## Cu1 Hf2 N4 Y1 in Cmcm, #63
PBEsol results
remark: doubtful: the gap is so narrow that the bands may be crossed or inverted
calculated energy gap: 0.1 eV

## Ag1 Hf1 Mg1 Zr1 in P4mm, #99, (110) surface, film thickness 11.1 Å
PBEsol results
calculated energy gap: 0.0 eV

## Ga2 Te4 Zn1 in I-42m, #121
SCAN0 results
calculated energy gap: 1.9 eV
measured: Ga2 Te4 Zn1 (phase not stated): band gap 1.35 eV (298 K, structure uncertain)

## HfV2Ga4 in I4/mmm
HSEsol results
calculated energy gap: 0.0 eV
measured: band gap 0 eV (a metal, no gap)